| crystal | symmetry | functional | remark | K/μ | longitudinal sound velocity v<sub>L</sub> [km s⁻¹] | v<sub>t</sub> [km s⁻¹] | mean sound speed [km s⁻¹] | Θ<sub>D</sub> [K] | glass limit of κ<sub>lat</sub> [W/m·K] | measured |
|---|---|---|---|---|---|---|---|---|---|---|
| MgTi<sub>2</sub>Ir<sub>2</sub> intermetallic | P4/mbm, no. 127 | r2SCAN | metallic, and in good metals electrons carry most of the heat | 3.13 | 4.93 | 2.34 | 2.63 | 308 | 0.83 | - |
| V<sub>2</sub>FePd<sub>6</sub> intermetallic | Fmmm, no. 69 | r2SCAN | metallic, and in good metals electrons carry most of the heat | 2.39 | 5.13 | 2.66 | 2.98 | 364 | 0.98 | - |
| Sr2EuRuO6 | P21/c | r2SCAN | - | 2.36 | 5.96 | 3.10 | 3.47 | 429 | 1.2 | - |
| MgPd6As4 | P-6m2 | r2SCAN | metallic, and in good metals electrons carry most of the heat | 8.95 | 4.22 | 1.31 | 1.50 | 175 | 0.59 | - |
| Sc3RhGa2AlGe2 | Amm2 | r2SCAN | metallic, and in good metals electrons carry most of the heat | 1.48 | 6.02 | 3.59 | 3.97 | 458 | 1.1 | - |
| BaGdCuTe3 | Cmcm | r²SCAN+rVV10 | - | 2.05 | 3.22 | 1.75 | 1.95 | 185 | 0.38 | Debye temperature 183 K (calorimetric, T³ term of the low-temperature heat capacity) |
| Ta<sub>5</sub>RhPt<sub>4</sub> intermetallic | P4/mmm, no. 123 | r2SCAN | metallic, and in good metals electrons carry most of the heat | 2.24 | 4.77 | 2.52 | 2.82 | 333 | 0.86 | - |
| YAu<sub>3</sub>Zn<sub>2</sub> intermetallic | P6<sub>3</sub>/mmc, no. 194 | r2SCAN | metallic, and in good metals electrons carry most of the heat | 3.61 | 3.54 | 1.59 | 1.79 | 202 | 0.53 | - |
| Cu<sub>3</sub>La<sub>4</sub>O<sub>4</sub>S<sub>4</sub> | I-42m, no. 121 | r2SCAN | metallic, and in good metals electrons carry most of the heat | 2.04 | 4.82 | 2.63 | 2.93 | 334 | 0.82 | - |
| Ca3Mg4Ge4 | Immm | r2SCAN | metallic, and in good metals electrons carry most of the heat | 1.27 | 5.61 | 3.48 | 3.83 | 405 | 0.88 | - |
| BaIr4Bi12 | Im-3 | r²SCAN+rVV10 | metallic, and in good metals electrons carry most of the heat | 2.15 | 3.40 | 1.82 | 2.03 | 200 | 0.43 | - |
| Ca5Ta4O15 | P-3c1 | r2SCAN | - | 1.86 | 6.45 | 3.61 | 4.02 | 517 | 1.4 | - |
| LaGaSnGe | Pmmm | r2SCAN | metallic, and in good metals electrons carry most of the heat | 1.70 | 4.07 | 2.33 | 2.59 | 268 | 0.59 | - |
| TiRhIn | P4/mmm | r2SCAN | metallic, and in good metals electrons carry most of the heat | 2.08 | 5.14 | 2.78 | 3.10 | 360 | 0.90 | - |
| barium copper silicide BaCuSi<sub>3</sub> | I4mm, no. 107 | r2SCAN | metallic, and in good metals electrons carry most of the heat | 1.36 | 5.37 | 3.27 | 3.62 | 401 | 0.92 | - |
| zirconium oxide Zr<sub>4</sub>O | R-3, no. 148 | r2SCAN | metallic, and in good metals electrons carry most of the heat | 2.11 | 5.61 | 3.02 | 3.37 | 376 | 0.91 | - |
| O<sub>24</sub>P<sub>6</sub>Ta<sub>3</sub>Ti | P1, no. 1 | r²SCAN+U | - | 2.01 | 5.53 | 3.02 | 3.37 | 414 | 1.1 | - |
| magnesium aluminum selenide MgAl<sub>2</sub>Se<sub>4</sub> | I-42m, no. 121 | r²SCAN+rVV10 | - | 2.06 | 4.35 | 2.36 | 2.63 | 269 | 0.59 | - |
| RhSTe | P2<sub>1</sub>3, no. 198 | r2SCAN | metallic, and in good metals electrons carry most of the heat | 2.07 | 4.91 | 2.66 | 2.97 | 330 | 0.79 | - |
| La2Ir4PdAs3 | P-4m2 | r2SCAN | metallic, and in good metals electrons carry most of the heat | 2.93 | 4.48 | 2.17 | 2.44 | 274 | 0.70 | - |
| Sr4In3 | R-3 | r2SCAN | metallic, and in good metals electrons carry most of the heat | 1.68 | 3.25 | 1.87 | 2.08 | 189 | 0.36 | - |
| Cr(SO4)F | P-1 | r²SCAN+U | - | 1.58 | 5.76 | 3.38 | 3.74 | 491 | 1.4 | - |
| Cd<sub>4</sub>Ge<sub>5</sub>HLiO<sub>15</sub> | P-1, no. 2 | r2SCAN | - | 2.48 | 5.07 | 2.59 | 2.91 | 370 | 1.0 | - |
| copper scandium nitride CuSc<sub>4</sub>N<sub>3</sub> | P6<sub>3</sub>/mmc, no. 194 | r2SCAN | metallic, and in good metals electrons carry most of the heat | 1.62 | 7.72 | 4.49 | 4.98 | 630 | 1.7 | - |